DFT results

crystal, symmetry, system, method, result, measured
Mg6As3Bi, R-3m, +0.75% biaxial strain in the (0001) plane, PBEsol, strain along the (0001) plane normal -1.023 %, -
TiNbW2Co8, P3m1, -, rSCAN, net spin moment 1.0 μB per atom, -
SiSn, C2/c, -, LDA, volume 23 A^3/atom, -
MnS2, Pa-3, at the lattice parameters of MnSe2, LDA, calculated band gap 0.0 eV, unstrained MnS2 (Pa-3): band gap 2.0 eV (approximate value quoted from Zhou et al.)